Calculated properties

rocksalt scandium monosulfide by r²SCAN → volume 18 A^3/atom; vs measured: volume = 17.23 Å³/atom (diffraction)
YSc₂Al₂Sb₅ in R3m, #160 by MACE-MPA-0 (machine-learned potential) → volume 26 A^3/atom
SbNi2AlO6 in R3 by PBE → volume 10 A^3/atom
La₂ScHf in Pmm2, #25 by PBEsol → volume 28 A^3/atom
dhcp Mg in P63/mmc by LDA → volume 22 A^3/atom
SnMoS4 in P3m1, at 2 GPa by rev-vdW-DF2 → volume 19 A^3/atom
germanium dioxide (GeO₂) in Pccn, #56, +4.5% isotropic strain within the (001) plane by rigid-ion Morse (force field) → volume 17 A^3/atom; vs measured: unstrained GeO2 (P42/mnm): volume = 9.20 Å³/atom (diffraction)
AgInAsI in R3m by LDA → volume 30 A^3/atom